Simulation summary

According to LDA, half-Heusler TiCoAs in F4̄3m, cubic (pressurized to 5 GPa) has a calculated minimum direct energy gap of 2.145 eV.
According to HSE06, C40 chromium disilicide in P6₂22, hexagonal has a calculated minimum direct energy gap of 1.471 eV. Experimentally, it has a smallest direct gap of 0.67 eV (optical absorption).
According to PW91, silica in C2/c, monoclinic (+1.6% strain applied along the [001] axis) has a calculated minimum direct energy gap of 5.696 eV. Experiment gives unstrained SiO2 (P42/mnm) an optical gap of 8.75 eV (single crystal, 290 K, optical absorption threshold).
According to HSEsol, HfTi3O8 in Pm (-2% biaxial strain in the (001) plane) has a calculated minimum direct energy gap of 4.893 eV.